First-principles data

LiScS2 (R-3m), -3% biaxial strain in (0001), no Poisson relaxation | r2SCAN meta-GGA | E_strained − E_unstrained: 18.64 meV per atom | average in-plane stress (tensile positive): -5.919 GPa
W2S3Se, sheet, +1% uniaxial strain along a shortest lattice vector | DFT (PBEsol) | in-plane transverse strain: -0.201 %
ordered AlAs0.25Sb0.75 (R3m) | DFT (PBE) | formation energy from the elements: -0.24 eV per atom
PbMg2S2Se (P3m1) | PET-MAD-S 1.6 (machine-learned potential) | volume per atom: 27.7 Å^3/atom
LiICl2 (R-3m) | GW (G0W0@LDA) | computed direct band gap: 4.131 eV
ordered Mg0.25Cd0.25Zn0.5Se (Pm) | DFT (PBEsol) | volume per atom: 24.7 Å^3/atom
ordered HfS1.5Se0.5, two-dimensional crystal | r²SCAN+SOC | ionization energy: 6.32 eV
BeCd2ZnSe4 (Pm), (100) plane strained biaxially by +1.5% | PET-MAD-S 1.6 (machine-learned potential) | volume per atom: 24.7 Å^3/atom
Pb (Im-3m) | DFT (PBEsol) | volume per atom: 29.8 Å^3/atom [observed: Pb (Fm-3m): volume = 30.32 Å³/atom (diffraction)]
ordered W0.5Mo0.5Te2 (P-6m2) | DFT-LDA (remark: doubtful) | mh* (harmonic average over directions): 0.438 m₀
HgSiBi2 (P3m1), at a pressure of 4.5 GPa | DFT (PBEsol) | relative volume change: -8.885 %
InF3 (Pm-3m), (001) plane strained biaxially by -1.2% | MACE-MPA-0 (machine-learned potential) | E_strained − E_unstrained: 3.630 meV per atom | average in-plane stress (tensile positive): -2.677 GPa
Mg3Sn (P6_3/mmc) | PET-OMat-S (machine-learned potential) | volume per atom: 22.7 Å^3/atom
arsenopyrite (FeAsS) | DFT-LDA (remark: doubtful) | mh* (harmonic average over directions): 0.899 m₀
ScAuTi2O6 (I-42m) | r2SCAN meta-GGA | electron band mass: 0.55 m₀
delafossite CuAlO2 (R-3m) | DFT-LDA (remark: without LO-TO splitting) | ω_max(Γ): 779 cm^-1 [observed: highest zone-centre phonon = 767.2 cm⁻¹ (rhombohedral delafossite, Raman spectroscopy)]